chalcopyrite-type zinc silicon phosphide(110) surface, 9.5 Å film / HSE06@PBE / theoretical smallest direct gap 1.877 eV; vs lab value: bulk ZnSiP2 (I-42d): smallest direct gap = 2.96 eV (298 K)
ordered InP0.8As0.2(100) surface [#44], 6.4 Å film / GGA-PBE / theoretical smallest direct gap 0.872 eV
SiGeO4 [P-421m], (100) surface, 8.7 Å film / GGA-PBE / theoretical smallest direct gap 2.771 eV
TlTaS3(010) surface [#62], 5.2 Å film / HSE06@PBE / theoretical smallest direct gap 2.263 eV; vs lab value: bulk TlTaS3 (Pnma): optical gap = 0.78 eV (at an unstated temperature)
brookite titanium dioxide / GGA-PBEsol / theoretical smallest direct gap 2.299 eV; vs lab value: band gap = 3.1 eV (brookite)
In4AlP3As2(010) surface [#8], 4.2 Å film / GGA-PBEsol / theoretical smallest direct gap 1.688 eV
rock-salt sodium fluoride(001) surface [#225], 6.9 Å film / revPBE+D3(BJ) / theoretical smallest direct gap 5.614 eV; vs lab value: bulk NaF (Fm-3m): band gap = 11.5 eV
ordered Sn0.25Si0.25Ge0.5(001) surface [#12], 21.3 Å film, hydrogen-capped / LDA (remark: doubtful: the gap is so narrow that the bands may be crossed or inverted) / theoretical smallest direct gap 0.301 eV
ordered AlP0.6As0.4(11-20) surface [#160], 7.9 Å film / HSE03 / theoretical smallest direct gap 2.018 eV
cadmium antimonide (CdSb) [#61], (100) facet, 12.8 Å film / PBEsol+D3(BJ) / theoretical smallest direct gap 0.732 eV
Bi3SbTe6 [#6], isolated sheet, 2 layers / LDA / theoretical smallest direct gap 0.574 eV
BaCd2P2 [#164] / HSE06@PBE / theoretical smallest direct gap 1.395 eV; vs lab value: band gap = 1.46 eV (powder, photoluminescence)